| Crystal | Space group | Case | lab value | Theory | Remark | Result |
|---|---|---|---|---|---|---|
| Ni5Ag3 | Cmmm | on the lattice of Ni5Cu3 | - | PBEsol | - | calculated band gap 0.00 eV |
| CrAl2 | Pnma, #62 | ferromagnetic | - | LAK | - | density of states within about 0.4 eV of the Fermi level 0.483 states/eV per atom; spin polarisation near the Fermi level -6.09 %; largest spin moment on one atom 2.288 μB |
| PbSnZnTe3 | I4mm, #107 | - | - | PBEsol | - | lowest optical phonon at the zone centre (negative if imaginary) -91.35 cm⁻¹ |
| MnRu5Si4 | P4/mmm, #123 | - | - | PBEsol | not the ground state | elastic Debye temperature 517.0 K |
| TiZnAl | P6_3/mmc, #194 | ε = +2% along [1-100], all other strain components zero | - | BLYP | doubtful | density of states within about 0.2 eV of the Fermi level 0.529 states/eV per atom |
| Nb3Mo2Cu | P4/mmm | - | - | PBEsol | - | volume 15.8 Å³/atom |
| HfW2VO8 | C222, #21 | - | - | PBEsol | - | formation energy -2.39 eV/atom |
| Ga2Al2BAs5 | R3m | - | - | PBEsol | doubtful: the gap is so narrow that the bands may be crossed or inverted | calculated band gap 0.12 eV |
| Ba3FeSn2O9 | P-3m1, #164 | pressure: 5 GPa | - | r2SCAN | - | net magnetic moment 0.27 μB/atom |
| K2NiF4-type Sr2VO4 | - | - | - | optB86b-vdW | - | net magnetic moment 0.12 μB/atom |
| Al2Ge2O7 | C2/c, #15 | - | - | MACE-MPA-0 (machine-learned potential) | - | formation energy -2.43 eV/atom |
| Fe3Pt5CoNi | Pm, #6 | - | - | PBEsol | - | formation energy -0.17 eV/atom |
| keatite (SiO2) | P43212 | -0.75% uniaxial strain along [001] | unstrained SiO2 (P42/mnm): optical gap 8.75 eV (single crystal, 290 K, optical absorption threshold) | HSE06 | - | calculated smallest direct gap 7.501 eV |
| Cd7HgSeTe7 | Pmm2, #25 | - | - | M06 | - | calculated band gap 1.46 eV |
| Ti5Co6Ni | Immm | at 3 GPa | - | r2SCAN | - | density of states within about 0.4 eV of the Fermi level 0.726 states/eV per atom |
| Y2Mo2O7 | Fd-3m | +0.8% uniaxial strain along [001] | - | SevenNet-l3i5 (machine-learned potential) | - | energy relative to the unstrained cell 0.459 meV/atom; uniaxial stress, positive in tension 1.437 GPa |
| Ge8SiC7 | P3m1, #156 | pressure: 0.5 GPa | - | r2SCAN+rVV10 | - | density of states within about 0.4 eV of the Fermi level 0.227 states/eV per atom |
| Cr4IrCoSi2 | P-4m2, #115 | - | - | PBEsol | doubtful; without LO-TO splitting | highest zone-center phonon frequency 379 cm-1 |
| La5Cd2Sn | I4/mcm, #140 | (001) in-plane biaxial strain of -3.6% | - | r2SCAN | doubtful | shortest distance from La to its first shell of neighbours 3.343 Å |
| ScWB2 | Amm2, #38 | constrained to the TiWB2 lattice | - | v2-sregTM | doubtful | mean Fermi velocity 5.189 10⁵ m/s |
| C4Cl3CoO4Pb | R3 | - | - | DD-RSH-CAM | - | calculated band gap 5.79 eV |
| HfNi2Zn | P4/mmm, #123 | - | - | r2SCAN+rVV10 | - | volume 13.6 Å³/atom |
| C2P2Te3 | Pnma, #62 | - | - | rVV10 | doubtful: the gap is so narrow that the bands may be inverted | hole mass (harmonic mean over directions) 0.838 m_e |
| Hf2OCl5 | I4/mmm, #139 | - | - | r2SCAN | - | density 4.179 g/cm³; mean distance to the nearest neighbour 2.287 Å; lattice constant a 6.999 Å; lattice constant c 8.925 Å; mean distance from the Cl site to its 2 nearest neighbours 2.501 Å |
| Ta4Mo3 | C2/m, #12 | (001) in-plane biaxial strain of +1% | - | PBEsol | - | volume 16.7 Å³/atom |
| Ca2Au5Al2 | P4/mmm, #123 | (100) in-plane biaxial strain of +0.5% | - | BLYP | - | energy relative to the unstrained cell -0.025 meV/atom; mean in-plane stress, positive in tension 0.131 GPa |
| Ba4NiP | P2/m, #10 | - | - | r2SCAN | - | volume 47.7 Å³/atom |
| Pt7Al | Fm-3m, #225 | under uniaxial strain of +1% in the [111] direction | - | r2SCAN+SOC | doubtful: the average over energy may be far from the value at the Fermi level itself, and can even change the other way | density of states within about 0.2 eV of the Fermi level 0.945 states/eV per atom |
| Ti7Mn2 | C2/m, #12 | (001) in-plane biaxial strain of -0.8% | - | PBEsol | - | volume 14.7 Å³/atom |
| BaCuCrAs2 | I-4m2, #119 | all spins aligned parallel | - | AM05 | - | net magnetic moment 0.59 μB/atom |
| Mn2Au4Ag3 | C2/m, #12 | - | - | PET-OMat-S (machine-learned potential) | - | formation energy -0.05 eV/atom |
| TaS2 | Fmm2, #42 | initial structure Fmm2 | - | HSEsol | - | density of states within about 0.4 eV of the Fermi level 0.529 states/eV per atom |